DFT results

BiSc2O (P4/nmm)
functional: r2SCAN+rVV10
largest atomic moment: 0.64 μB
magnetisation: 0.14 T
size of the spin polarisation at Fermi level: 76 %
lead of parallel spins over the best other order: 7 meV per magnetic atom

langasite NbFe3Ba3Si2O14
functional: r2SCAN+U
remark: the magnetic order is undecided
largest atomic moment: 3.81 μB
magnetisation: 0.17 T
lead of parallel spins over the best other order: -21 meV per magnetic atom
lab value: ordered moment = 4.04 μB (for Fe, 1.5 K, neutron powder diffraction)

Cu2InO4 (I41/a)
functional: r2SCAN
largest atomic moment: 0.56 μB
magnetisation: 0.00 T

SnNi3Zn4Mg24O32 (I4/mmm)
functional: r2SCAN+U
remark: the magnetic order is undecided
largest atomic moment: 1.64 μB
magnetisation: 0.00 T
size of the spin polarisation at Fermi level: 64 %
lead of parallel spins over the best other order: -10 meV per magnetic atom

Mg2BiO4 (Fd-3m)
functional: r2SCAN
largest atomic moment: 0.17 μB
magnetisation: 0.00 T
lead of parallel spins over the best other order: -7 meV per magnetic atom

Sc4CS2 (R-3m)
functional: r2SCAN+rVV10
largest atomic moment: 0.33 μB
magnetisation: 0.13 T
size of the spin polarisation at Fermi level: 20 %
lead of parallel spins over the best other order: 7 meV per magnetic atom

TiLuSb (I4/mmm)
functional: r2SCAN
largest atomic moment: 1.24 μB
magnetisation: 0.00 T
size of the spin polarisation at Fermi level: 0.00 %
lead of parallel spins over the best other order: -46 meV per magnetic atom

RaSr3Ca4Co4(PO4)8 (P1)
functional: r2SCAN+U
largest atomic moment: 2.59 μB
magnetisation: 0.00 T
lead of parallel spins over the best other order: -2 meV per magnetic atom

CrNbSi (P-62m)
functional: r2SCAN
largest atomic moment: 2.36 μB
magnetisation: 0.58 T
size of the spin polarisation at Fermi level: 28 %
lead of parallel spins over the best other order: 44 meV per magnetic atom

Al6Fe5Mn (C2/m)
functional: r2SCAN
largest atomic moment: 3.24 μB
magnetisation: 0.00 T
size of the spin polarisation at Fermi level: 0.00 %
lead of parallel spins over the best other order: -65 meV per magnetic atom

GdLi3P2 (P-3m1)
functional: r2SCAN
remark: the magnetic order is undecided
largest atomic moment: 7.01 μB
magnetisation: 0.00 T
lead of parallel spins over the best other order: 0.0 meV per magnetic atom

WBi3O7 (C2)
functional: r2SCAN
largest atomic moment: 0.35 μB
magnetisation: 0.00 T
lead of parallel spins over the best other order: -11 meV per magnetic atom

MnHf (Fd-3m)
functional: r2SCAN
largest atomic moment: 3.19 μB
magnetisation: 0.00 T
size of the spin polarisation at Fermi level: 2 %

Mn4NaN4 (I4/m)
functional: r2SCAN
largest atomic moment: 2.77 μB
magnetisation: 0.00 T
size of the spin polarisation at Fermi level: 0.00 %
lead of parallel spins over the best other order: -309 meV per magnetic atom

MnY2SbO7 (C2/m)
functional: r2SCAN
largest atomic moment: 3.34 μB
magnetisation: 0.00 T
lead of parallel spins over the best other order: -1.7 meV per magnetic atom

PtFe5 (Cmmm)
functional: r2SCAN
largest atomic moment: 2.98 μB
magnetisation: 2.27 T
size of the spin polarisation at Fermi level: 31 %
lead of parallel spins over the best other order: 192 meV per magnetic atom

L12 Zn3Ti (Pm-3m)
functional: r2SCAN
largest atomic moment: 0.71 μB
magnetisation: 0.00 T
size of the spin polarisation at Fermi level: 0.00 %
lead of parallel spins over the best other order: -27 meV per magnetic atom

Ba3Sn2 (P4/mbm)
functional: r2SCAN
remark: the magnetic order is undecided
largest atomic moment: 0.08 μB
magnetisation: 0.02 T
size of the spin polarisation at Fermi level: 31 %

SnNi2Pu2 (P4/mbm)
functional: r2SCAN
largest atomic moment: 4.63 μB
magnetisation: 0.00 T
size of the spin polarisation at Fermi level: 0.00 %
lead of parallel spins over the best other order: -29 meV per magnetic atom

WFe2O6 (P42/mnm)
functional: r2SCAN
largest atomic moment: 3.84 μB
magnetisation: 0.00 T
lead of parallel spins over the best other order: -158 meV per magnetic atom

AlCo4Fe (C2/m)
functional: r2SCAN+rVV10
largest atomic moment: 2.98 μB
magnetisation: 1.65 T
size of the spin polarisation at Fermi level: 60 %
lead of parallel spins over the best other order: 60 meV per magnetic atom

LuU2O2Se3 (I4/mmm)
functional: r2SCAN
remark: the magnetic order is undecided
largest atomic moment: 2.09 μB
magnetisation: 0.34 T
size of the spin polarisation at Fermi level: 94 %

CuNa2O2 (Immm)
functional: r2SCAN
largest atomic moment: 0.60 μB
magnetisation: 0.00 T
lead of parallel spins over the best other order: -13 meV per magnetic atom

Ho6NiBi2 (P-62m)
functional: r2SCAN
remark: 4f moments left out
largest atomic moment: 0.32 μB
magnetisation: 0.19 T
size of the spin polarisation at Fermi level: 17 %
lead of parallel spins over the best other order: 10 meV per magnetic atom